Ga1 Si1 Sr1 Zn2 [I4mm], [100] axis strained uniaxially by +1.6% | DFT-PBEsol | volume: 19.1 Å3/atom
F [C2/m], pressure: 4.5 GPa | HSE06+D3 | volume: 11.7 Å3/atom
As1 C1 Mg1 Sc2 [P4/mmm] | DFT-r2SCAN | volume: 16.8 Å3/atom
Cu3Au-type HfIr3 | HSE12s | volume: 15.1 Å3/atom; vs measured: volume = 15.23 Å³/atom (diffraction)
Cl6 Fr2 Na1 Tl3 [Amm2] | DFT-r2SCAN | volume: 37.5 Å3/atom
As2 Ca1 Sr1 Zn1 [Cmc2_1] | DFT-r2SCAN | volume: 25.1 Å3/atom
Mg2 N2 Zn1 [I4/mmm], [100] axis strained uniaxially by +1% | vdW-DF-C09 | volume: 12.1 Å3/atom
Sb4Al4P3As5 [Cm] | DFT-r2SCAN | volume: 26.6 Å3/atom